crystal & symmetry & case & measured & method & volume [Å³/atom] \\
\hline
ordered Ta$_{0.625}$Nb$_{0.375}$ & P4/mmm & - & - & SevenNet-l3i5 (machine-learned potential) & 18.3 \\
CdSnBi$_2$ & Fm$\bar{3}$m & at p = 1.5 GPa & - & DFT-LDA & 26.2 \\
MgZn2HgSe4 & Aem2 & - & - & r2SCAN meta-GGA & 25.1 \\
B2 FeCo & Pm-3m & - & volume 11.66 Å³/atom (diffraction) & HSE06 hybrid DFT & 11.8 \\
YReNi$_4$ & F$\bar{4}$3m & - & - & DFT (PBEsol) & 13.2 \\
C4H5NO4S & P-1 & - & volume 10.29 Å³/atom (150 K, diffraction) & MACE-MPA-0+D3(BJ) (machine-learned potential) & 10.7 \\
Pt$_3$Al & Pm$\bar{3}$m & +2% equibiaxial strain in (111) & - & DFT (PBEsol) & 14.8 \\
TiCoPtAl & Pmma & under uniaxial strain of +1.5% in the [010] direction & - & r2SCAN meta-GGA & 13.8 \\